When Si5Ge3Sn2 [R3m] is calculated with PBE, the lattice parameter a is 4.091 Å and the c lattice constant is 50.22 Å.

When Hf4CN3 [R-3m] is calculated with r2SCAN, the lattice parameter a is 3.215 Å and the c lattice constant is 31.47 Å.

We ran PBEsol on Sb2Se25 [C2] (intermediate pair) and found that its lattice parameter a is 12.77 Å, its b is 12.43 Å, its c lattice constant is 8.538 Å and its minimum Sb–Sb separation is 4.110 Å.

When silicon-site bismuth (next to 4 Mo, 2 Si and 4 W) in W2Mo3Si3 [Ibam] (16.7% Bi-doped) is calculated with r2SCAN, the lattice parameter a is 9.841 Å, the b is 9.783 Å, the c lattice constant is 5.036 Å, the mean distance between the dopant and its 10 nearest neighbours is 2.719 Å and the per-atom volume change ΔV/V_0 is 6.516 %.

We ran PBE on CdZn3O4 [P3m1] and found that its lattice parameter a is 3.349 Å and its c lattice constant is 11.03 Å.

We ran PBE on GeSi4 [C2/m] and found that its lattice parameter a is 6.772 Å, its b is 3.912 Å and its c lattice constant is 16.11 Å.

When calcium-site scandium in CaPtSi3 [I4mm] (1 in every 5 substituted) is calculated with r2SCAN, the lattice parameter a is 4.217 Å, the c lattice constant is 9.775 Å, the mean distance between the dopant and its 17 nearest neighbours is 3.225 Å and the per-atom volume change ΔV/V_0 is -1.167 %.

We ran PBE on zirconium-site yttrium in ZrTiO4 [I-4m2] (1 in every 5 substituted) and found that its lattice parameter a is 3.944 Å, its c lattice constant is 10.34 Å, its mean distance between the dopant and its 6 nearest neighbours is 2.229 Å and its per-atom volume change ΔV/V_0 is 2.028 %.

When CeCo2Si2 [I4/mmm] is calculated with PBEsol, the lattice parameter a is 3.881 Å and the c lattice constant is 9.727 Å. Experimentally, CeCo2Si2 (I4/mmm) has a = 3.96, c = 9.78 Å (diffraction).

We ran PBE on wurtzite SiC and found that its lattice parameter a is 3.092 Å and its c lattice constant is 5.074 Å. When it is measured, a = 3.081, c = 5.039 Å (α, wurtzite).

We ran r2SCAN on antifluorite Na2Se [Fm-3m] and found that its lattice parameter a is 6.770 Å, its mass density is 2.674 g/cm3, its average nearest-neighbor distance is 2.932 Å and its shortest nearest-neighbor distance is 2.932 Å. Experimentally, it has a = 6.809 Å (antifluorite) and a density of 2.62 g/cm³ (298 K).

We ran PBEsol on aluminum-site zinc (site 1 of 2) in Al2TaNbO8 [Cm] (1 in every 6 substituted) and found that its lattice parameter a is 12.30 Å, its b is 3.781 Å, its c lattice constant is 6.483 Å, its mean distance between the dopant and its 6 nearest neighbours is 2.032 Å and its per-atom volume change ΔV/V_0 is 1.536 %.

When Ti2CN [R-3m] is calculated with PBEsol, the lattice parameter a is 3.006 Å and the c lattice constant is 29.46 Å.

When Ge6Si [C2/m] is calculated with r2SCAN, the lattice parameter a is 6.903 Å, the b is 3.985 Å and the c lattice constant is 22.89 Å.

When TaW [Cmmm] is calculated with PBE, the lattice parameter a is 3.240 Å, the b is 4.620 Å, the c lattice constant is 4.546 Å, the mass density is 17.80 g/cm3, the average nearest-neighbor distance is 2.791 Å and the shortest nearest-neighbor distance is 2.791 Å.

When CeCu2SiGe [I4mm] is calculated with PBEsol, the lattice parameter a is 4.068 Å, the c lattice constant is 9.839 Å, the mass density is 7.503 g/cm3, the average nearest-neighbor distance is 2.516 Å and the shortest nearest-neighbor distance is 2.356 Å.

We ran PBEsol on tetragonal LaC2 and found that its lattice parameter a is 3.889 Å and its c lattice constant is 6.530 Å. As measured, LaC2 (I4/mmm) has a = 3.934, c = 6.572 Å (diffraction).

When boron-site silicon in a sheet of BSb (1 in every 16 substituted) is calculated with PBEsol, the lattice parameter a is 3.719 Å, the thickness d from the bottommost to the topmost atom is 1.399 Å, the mean distance between the dopant and its 3 nearest neighbours is 2.567 Å and the relative change in area per atom is 0.380 %.

We ran PBEsol on selenium-site bismuth in Zn4S3Se [Pmm2] (1 in every 4 substituted) and found that its lattice parameter a is 3.802 Å, its b is 7.766 Å, its c lattice constant is 5.521 Å, its mean distance between the dopant and its 4 nearest neighbours is 2.607 Å and its per-atom volume change ΔV/V_0 is 2.085 %.

We ran PBEsol on Mg2LaTaO6 [R-3] and found that its lattice parameter a is 5.567 Å, its c lattice constant is 14.28 Å, its mass density is 6.039 g/cm3, its average nearest-neighbor distance is 2.044 Å and its shortest nearest-neighbor distance is 2.000 Å.

When Si3Ge [P-4m2] is calculated with PBEsol, the lattice parameter a is 3.887 Å and the c lattice constant is 5.496 Å.

When ThOSe [P4/nmm] is calculated with r2SCAN, the lattice parameter a is 4.039 Å and the c lattice constant is 7.069 Å. Measurements on it find a = 4.038, c = 7.03 Å (PbFCl type).

When nitrogen-site chlorine (next to 3 Hf and 3 Zr) in HfZr2N3 [P-3m1] (1 in every 12 substituted) is calculated with PBEsol, the lattice parameter a is 3.248 Å, the c lattice constant is 7.958 Å, the mean distance between the dopant and its 6 nearest neighbours is 2.500 Å and the per-atom volume change ΔV/V_0 is 3.872 %.

When silicon-site antimony (6-fold site) in SnGe3Si2N8 [R3m] (1 in every 4 substituted) is calculated with PBEsol, the lattice parameter a is 5.900 Å, the c lattice constant is 14.51 Å, the mean distance between the dopant and its 6 nearest neighbours is 2.103 Å and the per-atom volume change ΔV/V_0 is 4.760 %.

We ran PBE on InGa4AlN6 [P3m1] and found that its lattice parameter a is 3.259 Å and its c lattice constant is 15.99 Å.

We ran PBEsol on Ti2PtNiSi2 [P21/m] and found that its lattice parameter a is 6.208 Å, its b is 3.707 Å, its c lattice constant is 7.135 Å, its mass density is 8.206 g/cm3, its average nearest-neighbor distance is 2.401 Å and its angle β between the conventional lattice vectors a and c is 90.37 deg.

When magnesium-site indium (7-fold site) in trigonal Mg3Sb2 (1 in every 27 substituted) is calculated with r2SCAN, the lattice parameter a is 4.573 Å, the c lattice constant is 7.260 Å, the mean distance between the dopant and its 7 nearest neighbours is 3.043 Å and the per-atom volume change ΔV/V_0 is 0.490 %.

We ran PBE+D3(BJ) on Sc substituting for W in WVSe4 [P-6m2] (1 in 4) and found that its lattice parameter a is 3.335 Å, its c lattice constant is 12.45 Å, its mean distance between the dopant and its 6 nearest neighbours is 2.613 Å and its per-atom volume change ΔV/V_0 is 2.267 %.

When sulfur-site arsenic in Janus SnSSe [P3m1] (1 in every 9 substituted) is calculated with r2SCAN+D3(BJ), the lattice parameter a is 3.777 Å, the c lattice constant is 5.875 Å, the mean distance between the dopant and its 3 nearest neighbours is 2.694 Å and the per-atom volume change ΔV/V_0 is -1.772 %.

When Pt2GeSi [P2_1/m] is calculated with PBE, the lattice parameter a is 5.735 Å, the b is 3.673 Å, the c lattice constant is 6.140 Å, the mass density is 12.61 g/cm3, the average nearest-neighbor distance is 2.464 Å and the angle β between the conventional lattice vectors a and c is 90.25 deg.

We ran PBE on tantalum-site zirconium in C15 TaCo2 (1 in every 8 substituted) and found that its lattice parameter a is 6.744 Å, its mean distance between the dopant and its 16 nearest neighbours is 2.860 Å and its per-atom volume change ΔV/V_0 is 1.055 %.

We ran PBE on AuCu3Sn4 [P-3m1] and found that its lattice parameter a is 4.252 Å, its c lattice constant is 10.43 Å, its mass density is 8.774 g/cm3, its average nearest-neighbor distance is 2.655 Å and its shortest nearest-neighbor distance is 2.512 Å.